crystal; space group; system; method; remark; result; observed
Ba4SrTl2Bi; I4/mcm; -; PBEsol; -; net moment 0.00 μB per atom; -
Ag5 Fe3 In2 S10; No. 6; -; r2SCAN; -; energy of formation -0.47 eV per atom; -
CoTe (cobalt monotelluride); No. 194; double counting: fixed, kelvin: 600; PBEsol+DMFT at 600 K with a fixed double counting, paramagnetic; -; "paramagnet's gap by DMFT 0.0 eV; mass enhancement by DMFT 1.6; electronic heat capacity coefficient γ by DMFT, per formula unit 5.2 mJ/(mol K²); paramagnet's largest lasting local moment along one axis by DMFT 0.3 μB; largest instantaneous local moment along one axis by DMFT 1.39 μB"; -
Fe5 O12 Rh3; No. 1; -; r2SCAN; -; "density 6.29 g/cm³; energy above competing phases 43 meV/atom; cohesive energy 5.03 eV/atom"; -
Al1 H6 K3 Na1; No. 164; -; mBJ; -; computed excess of the least direct gap over the band gap in mBJ 0.29 eV; -
Li4H2B4O9; C2; -; r²SCAN+rVV10; -; energy of formation -2.35 eV per atom; -
La1 Mn2 O6 Te1; No. 1; -; r2SCAN; -; volume 13.3 Å³ per atom; -
Ba1 Co2 S2; No. 139; -; r2SCAN; the magnetic order is undecided; "largest atomic moment 1.90 μB; magnetisation 0.51 T; size of the spin polarisation at Fermi level 96 %; lead of parallel spins over the best other order 4 meV per magnetic atom"; -
K2 O7 Os2 Sr1; No. 139; -; r2SCAN; -; "largest atomic moment 1.03 μB; magnetisation 0.00 T; lead of parallel spins over the best other order -206 meV per magnetic atom"; -
Sb2 Ti3 V3; No. 155; -; PBE; -; energy of formation -0.26 eV per atom; -
Si2ON2 (disilicon dinitride oxide); No. 87; spin polarisation off; r2SCAN; -; volume 12.9 Å³ per atom; Si2ON2 (Cmc21): volume 11.76 Å³/atom (diffraction)
Cu2Mn3F10; P-1; -; r²SCAN+U; -; "largest atomic moment 4.19 μB; magnetisation 0.81 T; lead of parallel spins over the best other order -50 meV per magnetic atom"; -
La1 Mn7 O12; No. 12; -; r²SCAN+U; -; "density 5.66 g/cm³; energy above competing phases 6 meV/atom; states at Fermi level 0.14 per eV per atom"; -
Li2CO3 (dilithium carbonate); No. 36; -; the Bethe-Salpeter equation (on r²SCAN's bands); -; "binding energy of the lowest singlet exciton by the Bethe-Salpeter equation 3.836 eV; height of the first bright exciton above the lowest singlet 2246 meV; separation of the lowest singlet from the first that isn't dark 1775 meV; total oscillator strength of the first bright exciton 1.71 per nm³; best-polarised oscillator strength of the first bright exciton 5.1 per nm³; height of the lowest singlet exciton above the lowest triplet 287.7 meV"; -
As1 Na1 Ni1 O4; No. 148; -; r²SCAN+U; -; density 3.91 g/cm³; -
K3As (tripotassium arsenide); No. 194; -; r²SCAN+rVV10; -; volume 36.4 Å³ per atom; volume 36.99 Å³/atom (diffraction)
Ba2MnReO6; Fm-3m; -; r2SCAN; -; "largest atomic moment 4.11 μB; size of the spin polarisation at Fermi level 100 %"; -
B2 Ir2 Zn1; No. 139; -; r2SCAN; -; "density 14.10 g/cm³; energy above competing phases -82 meV/atom; cohesive energy 5.97 eV/atom; states at Fermi level 0.133 per eV per atom"; -
melilite-type Sm2Be2SiO7; -; -; HSE06; 4f levels left out; computed band gap 6.82 eV; -
ScAl(BO3)2; R-3; -; r2SCAN; -; computed least direct gap 5.20 eV; -
Li8 Si1 Sn1; No. 88; -; r2SCAN; -; net moment 0.00 μB per atom; -
Cl10 P1 Sb1; No. 85; -; r²SCAN+D4; -; energy of formation -0.91 eV per atom; -
As1 Hg1 P1; No. 146; -; r²SCAN+rVV10; -; energy of formation 0.13 eV per atom; -
MnSiN2 (manganese silicon nitride); No. 92; transition: Néel; r²SCAN fit to orders; -; "mean-field Néel temperature by the fit to orders 753 K; Curie-Weiss temperature by the fit to orders -1138 K; magnon bandwidth by the fit to orders 89 meV; magnon speed by the fit to orders 22.0 km/s"; -
CuCrO4 (cupric chromate); No. 63; -; r²SCAN+rVV10; -; "shear modulus 43 GPa; Young's modulus 112 GPa"; -
CoZrSe2I2; P-3m1; -; r²SCAN+rVV10; -; net moment 0.00 μB per atom; -
F4 In1 Mo1; No. 109; -; r²SCAN+U; -; volume 17.3 Å³ per atom; -
Cr1 Li2 O4 V1; No. 10; -; r²SCAN+U; the magnetic order is undecided; net moment 0.12 μB per atom; -
Li5 Tl1; No. 216; -; r2SCAN; -; volume 18.6 Å³ per atom; -
Ba2 O4 V1; No. 139; -; HSE06; -; "largest atomic moment 0.77 μB; magnetisation 0.00 T; lead of parallel spins over the best other order -45 meV per magnetic atom"; -
Cs2 Cu3 F12 K1; No. 12; -; r2SCAN; -; "density 4.24 g/cm³; energy above competing phases -15 meV/atom; cohesive energy 3.57 eV/atom"; -
BPS4; I222; -; HSE06; -; computed least direct gap 3.50 eV; BPS4 (alloy, Ibam): band gap 3.3 eV (UV-vis-NIR spectroscopy)